First-principles data

PBEsol predicts that a free-standing 2D crystal of Br1 Cl1 P2 Zr2 (remark: doubtful) has an E_vac − E_CBM of 4.04 eV.
r2SCAN predicts that Hf1 O6 Pb2 Sn1 (I4mm) (lattice fixed to that of Pb2HfTiO6) has a directional harmonic mean hole mass ⟨1/m_h*⟩⁻¹ of 0.601 m₀.
r2SCAN predicts that FeLiOS (P4/nmm) (remark: not the ground state) has a maximum spin magnetic moment on a single atom of 4.040 μ_B.
PBEsol predicts that B1 Cu1 Ga1 Te4 (I-4) has a mean density of states in a window of roughly ±0.2 eV centred on E_F of 0.389 states/eV per atom.
PBEsol gives Co2 Nb1 Pt1 (P4/mmm) (uniaxially strained by -1% along [110]) a mean density of states in a window of roughly ±0.2 eV centred on E_F of 0.541 states/eV per atom, a ⟨v_F⟩ of 3.054 10⁵ m/s, a spin polarization ratio near the Fermi energy of -32.77 %, a maximum spin magnetic moment on a single atom of 0.452 μ_B, a ΔE vs. the undeformed cell of 1.686 meV per atom and a uniaxial stress σ (positive in tension) of -4.087 GPa.
PBE predicts that Al2 Hf1 O6 Sr1 (Imm2) (biaxially strained by +1.6% in the (001) plane) has a calculated smallest direct gap of 4.110 eV.
PBE gives Ag1 Rb1 Se1 (F-43m) a calculated smallest direct gap of 0.402 eV.
r2SCAN gives Ag2InSb (P4/mmm) a mean density of states in a window of roughly ±0.2 eV centred on E_F of 0.340 states/eV per atom and a ⟨v_F⟩ of 10.10 10⁵ m/s.
PBE gives Cs2 F12 Ni3 Zr1 (R-3m) (remark: doubtful) a directional harmonic mean hole mass ⟨1/m_h*⟩⁻¹ of 1.532 m₀ and a maximum spin magnetic moment on a single atom of 1.723 μ_B.
PET-MAD-S 1.6 (machine-learned potential) predicts that Ge2 N2 O1 (Cmc21) (biaxially strained by -0.5% in the (001) plane) has a cell volume per atom of 13.6 Å3/atom. Experiment gives unstrained Ge2 N2 O1 (Cmc21) a volume of 13.68 Å³/atom (diffraction).
PW91 gives As1 Bi1 Ca1 Sn2 (P3m1) (remark: doubtful: it includes the strain energy of another functional's geometry) a formation energy of -0.22 eV per atom.
PBEsol gives LaSb2 (lanthanum diantimonide) (Cmcm) a mean density of states in a window of roughly ±0.2 eV centred on E_F of 0.521 states/eV per atom.
LDA predicts that Hf1 O4 V1 (Pmc21) (uniaxially strained by +0.5% along [001]) (remark: doubtful) has a spin polarization ratio near the Fermi energy of 47.06 %.
PET-OMat-S (machine-learned potential) gives Ag1 Mo2 Pt1 (Pmm2) (uniaxially strained by -1.2% along [010]) a ΔE vs. the undeformed cell of 2.128 meV per atom and a uniaxial stress σ (positive in tension) of -3.625 GPa.
PBEsol gives Ti2CGe MAX phase (P63/mmc) (uniaxially strained by -2.25% along [0001]) a cell volume per atom of 12.9 Å3/atom.
HSEsol predicts that α-quartz GeO2 (P3221) has a calculated band-gap energy of 5.01 eV. When it is measured, the band gap is 6.6 eV (hexagonal, quartz type).
PBEsol predicts that SrAl2ZrO6 (I-42m) (at 2.5 GPa) has a directional harmonic mean hole mass ⟨1/m_h*⟩⁻¹ of 0.969 m₀.
LDA gives Cd5Sn (R32) (-1% biaxial strain in the (0001) plane) a mean density of states in a window of roughly ±0.2 eV centred on E_F of 0.401 states/eV per atom.
PW91 gives SiC (silicon carbide) (P63/mmc) a mean density of states in a window of roughly ±0.2 eV centred on E_F of 0.122 states/eV per atom.
PBEsol gives C1 V4 (Pm-3m) a cell volume per atom of 12.1 Å3/atom.
RPBE predicts that a free-standing 2D crystal of Mo2 Nb1 Re1 S8 (biaxial strain ε_∥ = +2%) has an E_vac − E_VBM of 5.43 eV.
HSE06@PBE gives HfSiO4 (hafnium silicate) (R-3m) (+1.5% (0001) biaxial strain, out-of-plane dimension fixed) a calculated band-gap energy of 6.30 eV. Experimentally, unstrained HfSiO4 (amorphous) has a band gap of 6.0 eV.
PBEsol gives Al2 Co2 Ni1 Pt1 (P-4m2) a mean density of states in a window of roughly ±0.4 eV centred on E_F of 1.118 states/eV per atom, a spin polarization ratio near the Fermi energy of -61.48 % and a maximum spin magnetic moment on a single atom of 1.761 μ_B.
PET-OMAD-S (machine-learned potential) gives NaCu3Ru2S6 (C2/m) a cell volume per atom of 19.1 Å3/atom.
PET-OMAD-S+D3(BJ) (machine-learned potential) predicts that Hg1 S2 Zn1 (P-3m1) has a cell volume per atom of 21.2 Å3/atom.
r2SCAN gives ScGaGe (P63/mmc) a cell volume per atom of 17.8 Å3/atom.
PBEsol gives C2 Hf2 N1 Ti1 (I4mm) (uniaxially strained by -4.5% along [110]) a cell volume per atom of 10.9 Å3/atom.
PBE gives a free-standing 2D crystal of Sc2 Se2 Te1 (biaxial strain ε_∥ = +1.5%) (remark: doubtful) an E_vac − E_CBM of 4.86 eV.
SevenNet-l3i5 (machine-learned potential) gives Co6 Cr1 Fe1 Si8 (R3) a formation energy of -0.57 eV per atom.
LDA gives lonsdaleite silicon a lowest optical phonon frequency at Γ (imaginary shown as negative) of 99.62 1/cm.
RPBE predicts that CoAl2O4 (cobalt aluminate) (Fd-3m) (remark: not the ground state) has a net spin moment of 0.43 μ_B/atom.
PBE0@PBE gives KBiZr2O6 (Pmm2) (+2.4% uniaxial strain along [010]) a calculated smallest direct gap of 5.427 eV.